Calculated properties

compound & symmetry & case & functional & V/N [Å3/atom] & lab value \\
\hline
L12 GaFe$_3$ & - & under uniaxial strain of +0.75% in the [111] direction & LDA & 11.2 & unstrained GaFe3 (Pm-3m): volume = 12.67 Å³/atom (diffraction) \\
MgZnO2 & C2/m & - & rigid-ion Morse (force field) & 9.3 & - \\
Bi$_6$CaSr & Cmmm, No. 65 & P4/mmm atomic arrangement & MACE-MPA-0 (machine-learned potential) & 32.1 & - \\
GaAlCu$_2$O$_4$ & R-3m, No. 166 & - & GAM & 11.2 & - \\
NiCoYAs$_2$ & P4/nmm, No. 129 & - & SOGGA & 15.1 & - \\
Ni$_3$Rh$_3$Mo$_4$ & P3m1, No. 156 & - & PBEsol & 13.5 & - \\
Nb$_2$LiKSe$_6$ & R3, No. 146 & - & LDA & 26.7 & - \\
VLuF$_6$ & Fm-3m, No. 225 & - & r2SCAN & 16.8 & - \\